First-principles data

When neutral V<sub>Ni</sub> in NbIrNi<sub>4</sub> in F-43m (24-atom cell) is calculated with HSE06 hybrid DFT, the near-Fermi-level density of states (DOS, window half-width ≈ 0.4 eV) is 0.368 states/eV per atom, the spin polarization around the Fermi energy is 4.19 % and the maximum spin magnetic moment on a single atom is 0.910 μB.
When La<sub>Y</sub> in Mg<sub>2</sub>YPd<sub>4</sub>Al in R-3m (1 in 4) is calculated with MS-PBEl, the near-Fermi-level density of states (DOS, window half-width ≈ 0.4 eV) is 0.411 states/eV per atom.
We ran vdW-DF2 on ordered ZnSe<sub>0.2</sub>Te<sub>0.8</sub>(100) surface in I-4m2 (6.4 Å film) and found that its calculated E<sub>g</sub> is 1.29 eV.
When SnS in P2<sub>1</sub>2<sub>1</sub>2<sub>1</sub> is calculated with GGA-PBEsol, the volume is 24.0 Å^3/atom. In experiments on SnS (Pnma), the volume is 24.54 Å³/atom (diffraction).